Calculated properties

Task: estimate the LDA result for TaP2 (tantalum diphosphide) (P6/mmm).
Answer: ΔEf 0.1 eV/atom

Q: What does EAM (force field) give for the Zr-Cu compound Zr3Cu (Pm-3m)?
A: The atomic volume is 20 Å^3/atom.

Q: What does optB88-vdW give for AuBiO2 (P63/mmc)?
A: The ΔEf is -0.8 eV/atom.

Q: What does MACE-MPA-0 (machine-learned potential) give for the Ni-Co-Al compound NiCo6Al (P4/mmm) (remark: without LO-TO splitting)?
A: The highest optical phonon frequency at Γ is 310 cm⁻¹.

Q: What does PET-OMat-S (machine-learned potential) give for BaGe3O4 (P-62c) (+0.8% (10-10) biaxial strain)?
A: The strain-induced change in total energy is 1.034 meV atom⁻¹ and the average in-plane normal stress (+ tensile, − compressive) is 0.647 GPa.

Q: What does HSE06 give for spinel trisilicon tetranitride (+3% (111) biaxial strain)?
A: The photon energy at which the absorption coefficient reaches 10 μm⁻¹ is 6.856 eV, the R(589 nm) is 13.58 %, the refractive index at 589 nm is 2.167, the 589 nm extinction coefficient is 0.000, the refractive index at 193 nm is 2.610 and the 193 nm extinction coefficient is 0.075.
Measurements on unstrained Si3N4 (amorphous) find a refractive index of 2 (transparent range).

Q: What does GGA-PBEsol give for YTaO4 (yttrium orthotantalate) (P21)?
A: The mh* (harmonic average over directions) is 1.875 m0, the arithmetic mean of the Voigt and Reuss shear moduli is 87.81 GPa, the aggregate Young's modulus Y (VRH) is 224.4 GPa, the νH is 0.278 and the polycrystalline P-wave velocity is 6.018 km/s.
Experimentally, YTaO4 (P2/c) has a Young's modulus of 182 GPa (film, nanoindentation).

Task: estimate the GGA-PBEsol result for anti-La2O3-type trimagnesium dinitride.
Answer: mh* (harmonic average over directions) 0.395 m0

Task: estimate the r2SCAN+D3(BJ) result for β-O (R-3m).
Answer: atomic volume 17 Å^3/atom

Q: What does r²SCAN give for TiGe (titanium germanide) (Cmmm)?
A: The lowest optical phonon frequency at Γ (imaginary shown as negative) is 92.12 cm⁻¹.

Q: What does GFN1-xTB (tight binding) give for W3NbSe7Te (P3m1)?
A: The atomic volume is 19 Å^3/atom.

Q: What does HSE06 give for ZrYNO2 (I212121) (under 8 GPa pressure)?
A: The atomic volume is 13 Å^3/atom.

Task: estimate the GAM result for Zn3AsCl3 (Pm).
Answer: average electron effective mass 0.22 m0

Q: What does HSE06+BSE give for SbSBr (antimony sulfide bromide) (P3m1)?
A: The median optical transition energy is 3.666 eV.

Q: What does vdW-DF give for CoAgSn2 (P-3m1)?
A: The atomic volume is 22 Å^3/atom.

Q: What does EAM (force field) give for the Co-Cu-Pd compound CoCu5Pd3 (Imm2) (under 20 GPa pressure)?
A: The atomic volume is 11 Å^3/atom.

Task: estimate the r²SCAN result for Mn (elemental manganese) (P63/mmc).
Answer: N(E) within ~0.2 eV of EF 1.240 states/eV per atom

Q: What does r²SCAN give for the Y-Ag-Cd compound Y2AgCd (P4/mmm) (+2.4% (001) biaxial strain)?
A: The N(E) within ~0.2 eV of EF is 0.693 states/eV per atom, the average Fermi velocity is 4.164 10⁵ m/s and the average in-plane normal stress (+ tensile, − compressive) is 2.355 GPa.

Q: What does LDA give for the Sc-Ni-Ga compound ScNi3Ga2 (P63/mmc) (ε_[0001] = -3%, uniaxial)?
A: The N(E) within ~0.4 eV of EF is 0.509 states/eV per atom.

Q: What does r²SCAN give for Pt2Te3 (platinum telluride) (R-3m)?
A: The N(E) within ~0.2 eV of EF is 0.256 states/eV per atom.

Task: estimate the SCAN result for the V-Fe-Co compound V2FeCo (P4/mmm).
Answer: N(E) within ~0.2 eV of EF 0.951 states/eV per atom, average Fermi velocity 2.429 10⁵ m/s, spin polarization near the Fermi level 58.70 % and maximum site-projected spin moment 1.537 μB

Task: estimate the GGA-PBEsol result for the Ti-Co-Pt compound Ti4CoPt (P4/mmm).
Answer: ΔEf -0.5 eV/atom

Q: What does PBEsol+U+D3(BJ) give for Na2Li4UO6 (P-3m1)?
A: The mh* (harmonic average over directions) is 3.152 m0.

Q: What does HSE06+D3 give for C2H4O2SSe (Pc) (under uniaxial strain of -3% in the [010] direction, other dimensions fixed)?
A: The mean nearest-neighbour distance is 1.277 Å, the distance from oxygen to the closest atom in its first coordination shell is 1.432 Å and the distance from O to its farthest first-shell neighbor is 1.432 Å.

Q: What does HSE12s+SOC give for LuAsSb (P4/nmm) (on the lattice of CeAsSb) (remark: doubtful)?
A: The N(E) within ~0.2 eV of EF is 0.552 states/eV per atom.

Task: estimate the HSE06 result for Zn2Mg3Se2Te3 (Imm2).
Answer: calculated minimum direct band gap 2.611 eV

Task: estimate the r²SCAN result for the Sr-Eu-Ag compound SrEu4Ag5 (P4/mmm).
Answer: calculated energy gap 0.0 eV

Task: estimate the GGA-PBEsol result for Co4ZnGaN2 (cobalt zinc gallium nitride) (P-6m2).
Answer: ΔEf -0.1 eV/atom

Task: estimate the SevenNet-0 (machine-learned potential) result for Nb2Cr3Mo (R-3m).
Answer: ΔEf -0.1 eV/atom

Q: What does rVV10 give for C6Cl4O2 (P21/c) (at 3 GPa)?
A: The lowest optical phonon frequency at Γ (imaginary shown as negative) is 32.34 cm⁻¹.

Task: estimate the MS0 result for CdSnSSe (Pmmn).
Answer: ΔEf -0.4 eV/atom

Q: What does r²SCAN give for the La-Ag-Ga compound LaAgGa (P63/mmc)?
A: The ΔEf is -0.5 eV/atom.